Simulation summary

We ran LDA on lautite (CuAsS) (Pnma) (-0.5% biaxial strain in the (010) plane) and found that its volume per atom is 18.4 A^3/atom. Experiment gives unstrained CuAsS (Pnma) a volume of 19.35 Å³/atom (298 K, diffraction). When LaLuO$_3$ (C2/m, no. 12) is calculated with r2SCAN+rVV10 (remark: doubtful: it includes the strain energy of another functional's geometry), the formation energy per atom is -3.80 eV per atom. We ran LDA on ordered Zr$_{0.5}$Ti$_{0.5}$N (P4/mmm, no. 123) and found that its volume per atom is 10.6 A^3/atom. We ran PBE on BaSrRu$_2$O$_6$ (Imm2, no. 44) and found that its formation energy per atom is -1.76 eV per atom. When rock-salt SiC (Fm$\bar{3}$m, no. 225) ((001)-plane biaxial strain: +1%) is calculated with GFN1-xTB (tight binding), the ΔE vs. the undeformed cell is 2.758 meV atom⁻¹ and the half-trace of the in-plane stress tensor (compression negative) is 4.655 GPa. We ran AM05 on Ru$_2$CoNi (P2/m, no. 10) and found that its DOS within ~0.2 eV of E$_F$ is 1.610 states/eV per atom, its mean Fermi velocity ⟨v$_F$⟩ is 2.307 10⁵ m/s, its spin polarisation of the electronic states near the Fermi level is -20.36 % and its highest spin magnetic moment among all atomic sites is 1.771 μ_B. We ran PBE+D3(BJ) on Cu$_2$InAlS$_4$ (I$\bar{4}$, no. 82) ((001) biaxial strain, ε$_∥$ = +2%, ε$_⊥$ = 0) and found that its ΔE vs. the undeformed cell is 8.390 meV atom⁻¹ and its half-trace of the in-plane stress tensor (compression negative) is 3.069 GPa. When Ti2CN (R-3m) (+2.25% biaxial strain in the (0001) plane) is calculated with LDA, the DOS within ~0.2 eV of E$_F$ is 0.319 states/eV per atom, the mean Fermi velocity ⟨v$_F$⟩ is 6.004 10⁵ m/s, the ΔE vs. the undeformed cell is 17.92 meV atom⁻¹ and the half-trace of the in-plane stress tensor (compression negative) is 13.36 GPa.